Simulation summary

W3O8 (Cmmm), under biaxial strain of +1.5% in the (001) plane by PBE => elastic strain energy 10.40 meV atom⁻¹, average in-plane normal stress (+ tensile, − compressive) 9.391 GPa
NiFe (P-6m2), -1.6% uniaxial strain along [1-100] by PBE => density of states within about 0.2 eV of the Fermi energy 0.888 states/eV per atom, average Fermi velocity 3.264 10⁵ m/s, spin polarization near the Fermi level -57.02 %, maximum spin magnetic moment on a single atom 2.499 μ_B, elastic strain energy 1.868 meV atom⁻¹, uniaxial stress (tension positive) -2.888 GPa; vs experimental value: unstrained Fe0.5Ni0.5 (alloy, Fm-3m): ordered moment 2.54 μB (single crystal, for Fe, 300 K, disordered, neutron scattering)
MnSe (Cmc21) by PBEsol => Debye temperature from elastic wave velocities 178.5 K; vs experimental value: MnSe (cubic, Fm-3m): Debye temperature 360 K
wurtzite GaN by RPBE => ε∞ (isotropic average) 5.730, n∞ (orientational average) 2.394, birefringence Δn (ne − no) 0.042; vs experimental value: electronic permittivity 5.2 (wurtzite, averaged over three Cartesian directions), refractive index 2.32 (at 1550 nm)
Ta5VC6 (Pmmm) by PBE => V/N 10.9 Å3/atom
HfZrTi2O8 (C222), +3% uniaxial strain along [010], other dimensions held by PBE (remark: doubtful) => average electron effective mass 0.88 mₑ
Cd2SSe (P3m1) by PBEsol => V/N 26.5 Å3/atom
ZrO2 (P42/nmc) by GW (G0W0@PBE) => theoretical Eg (direct) 5.679 eV; vs experimental value: ZrO2 (tetragonal, P42/nmc): smallest direct gap 5.87 eV (film, nanostructure, 5 nm layers in Al2O3 nanolaminate, Al2O3 absorption subtracted, optical transmission and reflection)
SiSe2 (Pa-3) by WC => V/N 19.2 Å3/atom; vs experimental value: SiSe2 (Ibam): volume 28.25 Å³/atom (diffraction)
Tl4AgInH8 (Cmmm) by PBE => V/N 19.2 Å3/atom
PbMgSSe (R3m), at 6 GPa by PBE => lattice constant a 3.976 Å, lattice parameter c 21.89 Å, density ρ 5.694 g/cc, average nearest-neighbor distance ⟨dNN⟩ 2.501 Å, minimum first-shell distance around Se 2.529 Å, maximum distance from Se to its first-shell neighbors 2.529 Å
W2MoN3 (R32), R32-ordered, unlike-pair fraction 58% by PBEsol => V/N 10.0 Å3/atom
Ge3Si3N8 (P-6), -3% (0001) biaxial strain, out-of-plane dimension fixed by PET-OMat-S (machine-learned potential) => elastic strain energy 32.53 meV atom⁻¹, average in-plane normal stress (+ tensile, − compressive) -15.52 GPa
AgLi3H8N4 (I-4), +3% biaxial strain in the (001) plane by revPBE => average electron effective mass 0.53 mₑ
MoCoGe (P-62m), on the lattice of TiCoGe by PBEsol => total magnetic moment per atom 0.36 μB/atom
Sc2YN3 (I4/mmm) by PBE => density ρ 4.812 g/cc, average nearest-neighbor distance ⟨dNN⟩ 2.233 Å, lattice constant a 3.308 Å, lattice parameter c 13.93 Å, mean Y-site bond distance (CN = 6) 2.360 Å
Al4AsPSb2 (Pm), at 3 GPa by MS2 => theoretical bandgap energy 0.89 eV
ErCuAs2 (P4/nmm) by PBE (remark: not the ground state) => density ρ 8.368 g/cc, average nearest-neighbor distance ⟨dNN⟩ 2.686 Å, lattice constant a 3.939 Å, lattice parameter c 9.735 Å, mean Er-site bond distance (CN = 12) 3.076 Å; vs experimental value: a = 3.865 Å (powder X-ray diffraction)
2H-MoTe2 (P63/mmc), P = 0.5 GPa by GW (G0W0@PBE) => theoretical Eg (direct) 1.304 eV; vs experimental value: MoTe2 (P63/mmc): smallest direct gap 1.06 eV (roughly, as the A exciton's energy, at an unstated temperature, by spectroscopic ellipsometry, on exfoliated multilayer flakes)
Sb4S4BrI3 (Pm) by PET-OMat-S+D3(BJ) (machine-learned potential) (remark: without LO-TO splitting) => highest optical phonon frequency at Γ 313 cm⁻¹
Bh CoPt (P-6m2), P = 4 GPa by WC => density of states within about 0.2 eV of the Fermi energy 0.966 states/eV per atom, average Fermi velocity 3.744 10⁵ m/s, spin polarization near the Fermi level -62.83 %, maximum spin magnetic moment on a single atom 1.904 μ_B; vs experimental value: CoPt (P4/mmm): ordered moment 1.7 μB (for Co, on a powder)
TiNbS4 (Cmmm) by GFN1-xTB (tight binding) => density of states within about 0.2 eV of the Fermi energy 1.097 states/eV per atom
GeSe, 2D form by r²SCAN => valence band maximum below the vacuum level 4.28 eV
Fe3MnPtNi (P4mm), under biaxial strain of -0.75% in the (001) plane by PET-OMat-S (machine-learned potential) => elastic strain energy 1.183 meV atom⁻¹, average in-plane normal stress (+ tensile, − compressive) -2.182 GPa